Computed values

vdW-DF-C09 run on BiIrTi (No. 216), pressurized to 2 GPa finished: volume = 20.2 Å³/atom
DFT-LDA run on LiNSeSr2 (No. 123) finished: volume = 20.5 Å³/atom
DFT-LDA run on I (No. 13), biaxial ε_∥ = +1%, (001) plane finished: volume = 38.4 Å³/atom [measured: unstrained I (Cmce): volume 42.63 Å³/atom (diffraction)]
HSE06 hybrid DFT run on GaPtTa (No. 194) finished: volume = 15.7 Å³/atom
PET-OMat-S (machine-learned potential) run on TiTaCu2Ge4 (P4mm) finished: volume = 15.3 Å³/atom
Tersoff (force field) run on Ge3Si (No. 51), biaxial ε_∥ = +1.5%, (010) plane finished: volume = 22.4 Å³/atom
DFT (PBEsol) run on BaBiMg2Sb (No. 156) finished: volume = 32.5 Å³/atom
PET-OMat-S (machine-learned potential) run on Ge2LaNRu2 (No. 69) finished: volume = 17.7 Å³/atom
EAM (force field) run on CoNi2Pd (No. 160) finished: volume = 12.2 Å³/atom
vdW-DF run on scheelite-type BaMoO4, biaxial ε_∥ = +0.75%, (001) plane finished: volume = 18.2 Å³/atom [measured: unstrained BaMoO4 (I41/a): volume 16.67 Å³/atom (298 K, diffraction)]
optB88-vdW run on CSi2Sn (No. 42), biaxial ε_∥ = +2.4%, (001) plane finished: volume = 20.2 Å³/atom
MACE-MPA-0 (machine-learned potential) run on V2TiSiC4 (P3m1), +2.25% uniaxial strain along [0001] finished: volume = 11.8 Å³/atom